Simulation summary

With DFT-r2SCAN, we obtain for YCu3 (space group Cmcm) a magnetic moment of 0.00 μB per atom. Calculations on a (100) slab of Mg2Hg (space group Pnma, #62) with DFT-PBEsol yield a work function of 3.64 eV. With HSE06, on the structure from r²SCAN+U, of the electrons alone, at long wavelengths, we obtain for Li3V5O10 (space group P-1, #2) a birefringence of 0.290 and a refractive index of 2.136. Calculations on Mn3CrSe6 (space group R-3, #148) with DFT-r2SCAN yield a magnetic moment of 1.50 μB per atom. With DFT-HSE06, we obtain for orthorhombic La2TiO5 (carriers: electrons) (remark: or more) an electron mass in HSE06, in the heaviest direction of 50 mₑ. Calculations on Pt4Ag (space group R-3m, #166) with DFT-r2SCAN yield a bulk modulus of 229 GPa. With r²SCAN+rVV10, we obtain for FeSi-type ZrSb a shear modulus of 64 GPa and a Young's modulus of 161 GPa. Calculations on a (01-12) slab of Ca3Nb2O8 (space group R-3m, #166) with DFT-r2SCAN yield a surface energy of 0.80 J/m². With DFT-r2SCAN, we obtain for Hf9Mo4Fe (space group P6_3/mmc, #194) (remark: the magnetic order is undecided) a largest atomic moment of 0.95 μB, a magnetisation of 0.05 T, a size of the spin polarisation at Fermi level of 9 % and a lead of parallel spins over the best other order of -1 meV per magnetic atom. With DFT-r2SCAN, we obtain for TaNbB2 (space group Amm2, #38) a phonon-limited resistivity at 300 K along the best direction in r2SCAN of 8.41 μΩ cm, a ratio of the highest to the lowest resistivity by direction in r2SCAN of 1.49, a phonon-limited resistivity at 77 K by Ziman's formula in r2SCAN of 0.78 μΩ cm, a rise of the phonon-limited resistivity with temperature at 300 K in r2SCAN of 0.447 % per K, a Drude lifetime of the electrons at 300 K in r2SCAN of 20.9 fs and a plasma energy in r2SCAN of 4.93 eV. With DFT-HSE06, we obtain for BaYInO4 (space group Pca21) a formation energy of -2.59 eV per atom. With DFT-r2SCAN, we obtain for RbTbS2 (space group R-3m) a volume of 27.6 Å³ per atom. In the lab, it shows a volume of 27.48 Å³/atom (293 K, diffraction). With DFT-r2SCAN, we obtain for Y6Ga2Al (space group Pnma, #62) a density of 4.89 g/cm³, an energy above competing phases of 38 meV/atom, a cohesive energy of 4.22 eV/atom and a states at Fermi level of 0.60 per eV per atom. With evGW0 from r²SCAN, we obtain for MgHg4Te5 (space group I-4) a least direct gap by evGW0 of 0.67 eV. Calculations on rocksalt tin monotelluride with DFT-HSE06 yield a calculated band gap of 0.17 eV. In experiments on SnTe (Fm-3m), the band gap is 0.18 eV. With DFT-r2SCAN, we obtain for Zr3N2 (space group R-3c, #167) a formation energy of -1.58 eV per atom.